Calculated properties

- hexagonal Lu3O [P6_3/mcm], -1.6% biaxial strain parallel to (10-10): HSE06 calculated band gap 0.00 eV
- orthorhombic InB3N4 [Amm2], under biaxial strain of +1.5% in the (010) plane, other dimensions fixed: TPSS calculated band gap 0.48 eV
- triclinic C2H7N3Se2 [P-1]: DD-r2SCANH calculated band gap 2.39 eV
- Ca2OF2 [P-3m1]: HSE06 calculated band gap 6.63 eV
- tetragonal YNbO4 [I41/a], +2% biaxial strain in the (001) plane: LC-ωPBE calculated band gap 11.01 eV [experiment: unstrained YNbO4 (monoclinic fergusonite, C2/c): band gap = 4.55 eV (powder, UV-vis diffuse reflectance)]
- rock-salt CdS [Fm-3m], +1.2% biaxial strain in the (111) plane: HSE06 calculated band gap 1.19 eV [experiment: unstrained CdS (P63mc): band gap = 2.4 eV (bulk)]
- cubic MgCoIrSn [F-43m], +1.5% biaxial strain parallel to (110): WC calculated band gap 0.00 eV
- B8 magnesium telluride, +4.5% biaxial strain parallel to (0001): LDA calculated band gap 0.46 eV [experiment: unstrained MgTe (phase not stated): band gap = 3.49 eV]
- monoclinic Ba2AlSnAs [P2_1/m]: ωB97X calculated band gap 4.41 eV
- orthorhombic Cd3Be2Te5 [Imm2]: LDA calculated band gap 1.10 eV
- rhombohedral CdLi4As2 [R-3m]: HSE06 (remark: doubtful) calculated band gap 0.51 eV
- rhombohedral LaCuSe3 [R-3c]: HSE06 calculated band gap 0.00 eV
- InO [P41212]: HSE06 calculated band gap 3.50 eV
- cubic CrCu7 [Fm-3m]: HSE06 calculated band gap 0.00 eV
- trigonal Ba3SSe2 [P-3m1], +2% biaxial strain parallel to (11-20): PBEsol calculated band gap 1.79 eV
- trigonal Ir5NiCu4 [P3m1]: HSE06 calculated band gap 0.00 eV